Calculated properties

At the PBEsol level, FeCoNi (space group No. 38) (biaxial ε∥ = +1.5%, (001) plane) shows a density of states within about 0.2 eV of the Fermi level of 0.917 states/eV per atom, a spin polarisation near the Fermi level of -61.30 %, a largest spin moment on one atom of 2.448 μB and a mean in-plane stress, positive in tension of 4.671 GPa.
At the HSE06@PBE level, orthorhombic stannous fluoride shows a calculated smallest direct gap of 4.811 eV.
At the PBE level, hcp Ir (space group P63/mmc) (-3% biaxial strain in the (0001) plane) shows a strain normal to the (0001) plane of 2.534 %.
At the PBEsol level, PdNiGe₂ (space group No. 31) (+1.5% equibiaxial strain in (001), other strain components zero) shows a calculated band gap of 0.00 eV.
At the PBE level, TaNb (space group No. 65) shows a density of 12.46 g/cm³, a mean distance to the nearest neighbour of 2.870 Å, a lattice constant a of 3.315 Å, a lattice constant b of 4.696 Å, a lattice constant c of 4.687 Å and a mean distance from the Nb site to its 8 nearest neighbours of 2.872 Å.
According to revTPSS, CdVO₃ (space group No. 63) (input geometry: Cmc2_1, No. 36) has a net magnetic moment of 0.20 μB/atom. When CdVO3 (Pnma) is measured, the net moment is 0.2 μB/atom (roughly, at 2 K, by SQUID magnetometry, on a polycrystal).
At the PBEsol level, Ga₅AlAs₆ (space group No. 156) shows an elastic constant C33 of 142.1 GPa, an elastic constant C44 of 36.72 GPa, a Poisson's ratio (Hill average) of 0.257, a Vickers hardness (empirical estimate) of 6.268 GPa, a longitudinal speed of sound in a polycrystal of 5.054 km/s and a transverse speed of sound in a polycrystal of 2.892 km/s.
At the revPBE level, LaMn2Ni3 (space group P6/mmm) shows a calculated band gap of 0.00 eV.
At the PBE level, Cd₂TeSe (space group No. 115) (biaxial ε∥ = -4.5%, (001) plane) (remark: without LO-TO splitting) shows a highest zone-center phonon frequency of 164 cm-1.
According to PBE+D3(BJ), MoVS4 (space group P-3m1) (-0.5% uniaxial strain along [1-100]) has a density of states within about 0.4 eV of the Fermi level of 0.277 states/eV per atom, a spin polarisation near the Fermi level of -17.32 %, a largest spin moment on one atom of 0.709 μB, an energy relative to the unstrained cell of 0.296 meV/atom and a uniaxial stress, positive in tension of -0.977 GPa.
At the PBE+U level, Sn₂ZrTiO₆ (space group No. 123) shows a hole mass (harmonic mean over directions) of 0.354 m_e.
At the PBEsol level, hexagonal lithium iodide (biaxial ε∥ = -0.75%, (0001) plane) (remark: without LO-TO splitting) shows a highest zone-center phonon frequency of 314 cm-1. Experiment gives LiI (Fm-3m) a highest zone-centre phonon of 144 cm⁻¹ (film, far-infrared transmission).